DFT results

[r2SCAN meta-GGA] Ba1 Ge4 O9 (P321): volume = 13.3 Å3/atom [experiment: Ba1 Ge4 O9 (P3): volume = 13.17 Å³/atom (diffraction)]
[r2SCAN meta-GGA] LaNbSi3 (I4mm): volume = 19.8 Å3/atom
[r2SCAN meta-GGA] Ba2 Bi2 Ca1 (Pnma): volume = 43.1 Å3/atom
[r2SCAN meta-GGA] Au1 Ge3 Na1 (I4mm): volume = 20.8 Å3/atom
[r2SCAN meta-GGA] Ge1 Rh4 Sb3 (Pm): volume = 17.8 Å3/atom
[r²SCANh] Ag2CdSiTe4 (I-42m): volume = 31.4 Å3/atom
[r²SCAN+rVV10] In2 K2 Te3 (C2/m): volume = 37.2 Å3/atom
[r2SCAN meta-GGA] dolomite-type BaTi(BO₃)₂ (R3̄): volume = 12.0 Å3/atom [experiment: volume = 11.92 Å³/atom (diffraction)]
[r2SCAN meta-GGA] Al1 Li1 O4 Ti1 (Imma): volume = 9.8 Å3/atom
[r²SCAN+rVV10] Sr4GeN4 (P-1), no spin: volume = 17.8 Å3/atom
[r2SCAN meta-GGA] Ge1 Sc5 Te4 (R3̄m): volume = 24.8 Å3/atom
[r²SCAN+rVV10] Al6 Ca4 O13 (I4̄3m): volume = 14.7 Å3/atom [experiment: volume = 15.12 Å³/atom (diffraction)]
[r2SCAN meta-GGA] Li2 O13 Si5 Sr2 (P1̄): volume = 13.0 Å3/atom
[rev-vdW-DF2] Al1 In1 Zr1 (I4₁/amd): volume = 19.9 Å3/atom
[r²SCAN+U] Ba1 Cr1 F7 Mg1 (P2₁/c): volume = 12.9 Å3/atom
[r2SCAN meta-GGA] Ag2 Be1 Ge1 O4 (I4̄): volume = 11.8 Å3/atom